First-principles data

When orthorhombic intermetallic WNi₂ (space group Immm, No. 71) (on the lattice of WPt2) is calculated with HSE06 (remark: without LO-TO splitting), the highest zone-center phonon is 164 cm⁻¹. When tetragonal barium beryllium nitride (Ba₂BeN₂) (space group I4/mmm, No. 139) is calculated with r2SCAN (remark: without LO-TO splitting), the highest zone-center phonon is 1193 cm⁻¹. When orthorhombic intermetallic ErCoCu (space group Imma, No. 74) is calculated with PET-OMat-S (machine-learned potential) (remark: without LO-TO splitting), the highest zone-center phonon is 273 cm⁻¹. In the lab, CO2 (alpha-CO2 (cubic), Pa-3) shows a highest zone-centre phonon of 2344 cm⁻¹ (film, 65 K, infrared transmission spectroscopy). When monoclinic CO₂ (space group C2/c, No. 15) is calculated with PET-OMAD-S+D3(BJ) (machine-learned potential) (remark: without LO-TO splitting), the highest zone-center phonon is 2381 cm⁻¹. We ran LDA on tetragonal ordered K₁.₅Rb₀.₅S (space group P4̄m2, No. 115) (at 0.5 GPa) (remark: without LO-TO splitting) and found that its highest zone-center phonon is 210 cm⁻¹. We ran HSE03 on rock-salt TiC (-0.75% uniaxial strain along [001]) (remark: without LO-TO splitting) and found that its highest zone-center phonon is 552 cm⁻¹. When tetragonal Fe₂B (space group I4/mcm, No. 140) is calculated with MACE-MPA-0 (machine-learned potential) (remark: without LO-TO splitting), the highest zone-center phonon is 519 cm⁻¹. When hexagonal zinc carbide (Zn₂C) (space group P6₃/mmc, No. 194) (on the lattice of Al2C) is calculated with PBEsol (remark: without LO-TO splitting), the highest zone-center phonon is 485 cm⁻¹. When cooperite (PtS) (-2.4% biaxial strain in the (110) plane, other dimensions held) is calculated with HSE06 (remark: without LO-TO splitting), the highest zone-center phonon is 524 cm⁻¹. We ran HSE06 on tetragonal cesium sodium osmium oxide (CsNaOsO₄) (space group I4̄, No. 82) (on the lattice of RbNaOsO4) (remark: without LO-TO splitting) and found that its highest zone-center phonon is 937 cm⁻¹. When Mg2SeTe (space group R-3m) (+1% uniaxial strain along [1-100], other dimensions held) is calculated with PBEsol (remark: without LO-TO splitting), the highest zone-center phonon is 299 cm⁻¹. When tetragonal copper hafnium antimonide (CuHf₂Sb₃) (space group P4̄m2, No. 115) is calculated with r2SCAN (remark: without LO-TO splitting), the highest zone-center phonon is 172 cm⁻¹.